Simulation summary

MgCuGaTe3 (Cm) / PET-OMat-S+D3(BJ) (machine-learned potential) / atomic volume 28.9 Å3/atom
PbSbSe2I (C2/m), at 4.5 GPa / r²SCAN / atomic volume 29.6 Å3/atom
Cu4SnO5 (I4/m) / r²SCAN / atomic volume 10.7 Å3/atom
HgMgSeTe (R3m) / r²SCAN / atomic volume 31.4 Å3/atom
SrHgIn3 (I4mm) / SevenNet-0 (machine-learned potential) / atomic volume 29.3 Å3/atom
Rh2Sn3Pb (Fmm2) / optB86b-vdW / atomic volume 20.4 Å3/atom
Ag2InSn (P21/m) / LDA / atomic volume 20.4 Å3/atom
CaPt2GaPb (P4/nmm) / SOGGA / atomic volume 20.4 Å3/atom
Mg3Zr2TaZn3Sn3 (P-1), P-1 site ordering, fraction of unlike pairs = 56% / PET-OMAD-S (machine-learned potential) / atomic volume 18.6 Å3/atom
La4PdO7 (C2/m), uniaxial strain ∥ [001]: -1% / r²SCAN / atomic volume 15.4 Å3/atom; vs measured: unstrained La4PdO7 (C2/m): volume = 15.51 Å³/atom (diffraction)
Li2TlGaSe2Te2 (P1) / PBEsol / atomic volume 27.9 Å3/atom
ordered Mo0.25W0.75 (Cmcm) / MACE-MPA-0 (machine-learned potential) / atomic volume 15.9 Å3/atom